Computed values

In experiments on B2EuRh3 (P6/mmm), the volume is 13.16 Å³/atom (diffraction). DFT-PBE gives B2EuRh3 in P6/mmm a cell volume per atom of 13.5 Å3/atom.
DFT-PBE predicts that cubic BaO3Zr has a magnetic moment per atom of 0.00 μ_B/atom.
DFT-r2SCAN gives Co2MnP in I-4 a calculated energy band gap of 0.00 eV.
r2SCANh gives Li2Ni3O6 in C2/m a calculated energy band gap of 0.48 eV.
DFT-r2SCAN gives Cs2PbSnF6 in Fm-3m a volumetric mass density of 5.36 g/cm³, a decomposition energy (negative if stable) of 76 meV atom⁻¹ and a cohesive energy of 3.91 eV/atom.
r2SCAN+rVV10 predicts that ordered Rb0.5K0.5AuTe in Amm2 has a formation energy from the elements of -0.70 eV/atom.
DFT-PBE predicts that Ca4Pt3Rh5 in R-3m has a volumetric mass density of 9.47 g/cm³, a decomposition energy (negative if stable) of -27 meV atom⁻¹, a cohesive energy of 5.04 eV/atom and a DOS at the Fermi level of 0.65 per eV per atom.
DFT-r2SCAN predicts that BBeN2U4 in R3m (remark: the magnetic order is undecided) has a magnetic moment per atom of 0.73 μ_B/atom.
DFT-PBEsol gives Sm3CSb in Pm-3m a volumetric mass density of 8.08 g/cm³ and a DOS at the Fermi level of 0.57 per eV per atom.
DFT-PBE predicts that ClNdTe in Pnma has a volumetric mass density of 6.18 g/cm³ and a decomposition energy (negative if stable) of 13 meV atom⁻¹.
DFT-r2SCAN predicts that Ba2Cr3O4Cl2 in I4/mmm has a formation energy from the elements of -2.37 eV/atom.
DFT-PBE gives HfO6Te2 in P-3 a cell volume per atom of 21.8 Å3/atom.